PET-MAD-S 1.6 (machine-learned potential) gives TiNbW2C3 (Cm) (1 + 1 superlattice) a shear modulus (Hill average) of 125.5 GPa, a Young's modulus (Hill average) of 324.9 GPa, a highest zone-centre vibration of the computed cell of 731.5 cm⁻¹, a Poisson's ratio (Hill average) of 0.294, a longitudinal speed of sound in a polycrystal of 6.205 km/s and a transverse speed of sound in a polycrystal of 3.350 km/s. HSE06+D3(BJ) gives a sheet of TaSe2 (two layers, turned 180°, Se over Se) a calculated band gap of 0.00 eV. MS2 gives orthorhombic ordered Ta$_{0.5}$Nb$_{0.5}$Pd$_{3}$ (Pmm2) (1 + 1 superlattice) (remark: doubtful: it includes the strain energy of another functional's geometry) a formation energy of -0.46 eV per atom. DFT (r2SCAN) predicts that trigonal NaAgCdS$_{2}$ (sodium silver cadmium sulfide) (P3m1) has a mean electron effective mass of 0.15 electron masses. hybrid DFT (HSE06) predicts that monoclinic ordered Cs$_{0.5}$Rb$_{0.5}$HTe (Pm) (1 + 1 superlattice) has a hole mass (harmonic mean over directions) of 0.817 m_e. rev-vdW-DF2 predicts that an ultrathin sheet of PbAt$_{2}$ has an ionization potential of 6.04 eV. DFT (r2SCAN) predicts that cubic WRe$_{4}$Al intermetallic (F$\bar{4}$3m) has a density of states within about 0.4 eV of the Fermi level of 0.775 states/eV per atom. hybrid DFT (HSE06) gives an ultrathin sheet of Pb$_{2}$Bi$_{2}$S$_{5}$ (lead bismuth sulfide) (two layers, parallel, S over a deeper S) an ionization potential of 6.52 eV. TM gives cubic PtMg$_{3}$ intermetallic (Pm$\bar{3}$m) a volume of 17.4 Å³ per atom. In experiments on PtMg3 (P63/mmc), the volume is 18.87 Å³/atom (diffraction). DFT (r2SCAN) gives monoclinic MgZn$_{3}$Hg$_{2}$Te$_{2}$Se$_{4}$ (Cm) a volume of 27.5 Å³ per atom. DFT (LDA) predicts that orthorhombic TaMoRhCu$_{5}$ intermetallic (Amm2) (1 + 1 superlattice) has a density of states within about 0.4 eV of the Fermi level of 0.791 states/eV per atom. PBEsol+DMFT gives tetragonal PtRhCo$_{8}$ intermetallic (P4/m) (1 + 1 superlattice) a largest lasting moment of a d shell in the paramagnet of 0.755 μB, a largest instantaneous moment of a d shell of 1.630 μB and a mass enhancement of the quasiparticles of 2.142. DFT (r2SCAN) gives trigonal ordered Mg$_{0.5}$Zn$_{0.5}$O (P3m1) (1 + 1 superlattice) a bulk modulus of 137 GPa. r²SCAN-L gives L10 NiFe (remark: doubtful: it includes the strain energy of another functional's geometry) a formation energy of -0.06 eV per atom. r²SCAN-L predicts that monoclinic ordered GaAs$_{0.25}$P$_{0.25}$Sb$_{0.5}$ (C2/m) (1 + 1 superlattice) has a density of states within about 0.4 eV of the Fermi level of 0.428 states/eV per atom. DFT (r2SCAN) predicts that cubic MgLaGa$_{4}$ intermetallic (F$\bar{4}$3m) has a calculated band gap of 0.00 eV. DFT-PBEsol predicts that Sr4CdInSi2 (Pmm2) (2 + 2 superlattice) has a formation energy of -0.39 eV per atom. DFT (LDA) predicts that monoclinic IrFe$_{2}$Co$_{2}$Ni intermetallic (P2) (1 + 1 superlattice) has a density of states within about 0.4 eV of the Fermi level of 1.460 states/eV per atom, a spin polarisation near the Fermi level of 1.22 % and a largest spin moment on one atom of 2.315 μB. DFT (r2SCAN) predicts that tetragonal EuLiTeF (P4/nmm) has a volume of 21.7 Å³ per atom. WC gives hexagonal SrO (strontium oxide) (P6$_{3}$/mmc) a calculated band gap of 2.94 eV. Experimentally, SrO (Fm-3m) has a band gap of 5.77 eV. MACE-MPA-0 (machine-learned potential) gives rock-salt InSb (Fm-3m) a longitudinal speed of sound in a polycrystal of 3.194 km/s, a transverse speed of sound in a polycrystal of 1.623 km/s and an elastic Debye temperature of 177.1 K. Experiment gives InSb (F-43m) a longitudinal speed of sound of 3.4 km/s, a transverse speed of sound of 1.91 km/s (293 K) and a Debye temperature of 208 K (from elastic constants). WC gives Cd2Ti4SiC (P2/m) (1 + 1 superlattice) a density of states within about 0.4 eV of the Fermi level of 0.658 states/eV per atom. DFT-PBEsol predicts that monoclinic MnCrB$_{2}$ (manganese chromium boride) (P2/c) (2 + 2 superlattice) has a density of 6.673 g/cm³, a mean distance to the nearest neighbour of 1.941 Å, a lattice constant a of 4.076 Å, a lattice constant b of 4.080 Å, a lattice constant c of 7.955 Å and a β of the conventional cell of 104.7 °. PET-OMat-S (machine-learned potential) gives orthorhombic Y$_{2}$GaSn$_{2}$ intermetallic (Immm) a shear modulus (Hill average) of 30.47 GPa, a Young's modulus (Hill average) of 78.38 GPa, a Poisson's ratio (Hill average) of 0.286, a longitudinal speed of sound in a polycrystal of 4.038 km/s, a transverse speed of sound in a polycrystal of 2.210 km/s and an elastic Debye temperature of 248.2 K. MS1 predicts that Ir2CoNi (I-4m2) has a density of states within about 0.4 eV of the Fermi level of 1.139 states/eV per atom. DFT-PBEsol gives LaYTa2O8 (Cm) (1 + 1 superlattice) a formation energy of -3.29 eV per atom. DFT (LDA) predicts that tetragonal NbPd intermetallic (P4/nmm) has a density of states within about 0.4 eV of the Fermi level of 0.788 states/eV per atom. DFT (r2SCAN) gives tetragonal Ti$_{4}$IrCu intermetallic (P4/mmm) a density of states within about 0.4 eV of the Fermi level of 0.621 states/eV per atom. DFT (LDA) gives Pd2Al (I4/mcm) (remark: doubtful: it includes the strain energy of another functional's geometry) a formation energy of -0.67 eV per atom. HSE06+D3(BJ) predicts that TaNbS4 (R3m) (2 + 2 superlattice) has a formation energy of -1.27 eV per atom. PET-MAD-S 1.6 (machine-learned potential) gives tetragonal HfBi$_{2}$ intermetallic (P4/nmm) a shear modulus (Hill average) of 24.64 GPa, a Young's modulus (Hill average) of 67.22 GPa, an elastic constant C11 of 112.5 GPa, an elastic constant C12 of 90.14 GPa, an elastic constant C13 of 46.33 GPa and an elastic constant C33 of 151.6 GPa. DFT (r2SCAN) predicts that triclinic ordered Sr$_{0.5}$Ca$_{0.5}$MoO$_{4}$ (P$\bar{1}$) (2 + 2 superlattice) has a formation energy of -2.80 eV per atom.